At the optB88-vdW level, hexagonal boron nitride (BN) in P-6m2, no. 187 ((0001) in-plane biaxial strain of -4.5%) shows a volume of 8 Å³/atom. Measurements on unstrained BN (F-43m) find a volume of 5.91 Å³/atom (diffraction).

According to PBE+D3(BJ), α-aluminum ((110) in-plane biaxial strain of +0.5%) (remark: doubtful: the k-mesh, or the interpolation on it, may be too coarse) has a volume of 16 Å³/atom. In the lab, unstrained Al (Fm-3m) shows a volume of 16.60 Å³/atom (diffraction).

According to PET-OMat-S (machine-learned potential), cubic aluminum antimonide ((001) in-plane biaxial strain of +0.5%) has a volume of 30 Å³/atom. Experimentally, unstrained AlSb (F-43m) has a volume of 28.86 Å³/atom (diffraction).

According to PET-OMAD-S (machine-learned potential), orthorhombic copper dialuminide (CuAl2) in Cmcm, no. 63 has a volume of 14 Å³/atom. When CuAl2 (I4/mcm) is measured, the volume is 14.96 Å³/atom (diffraction).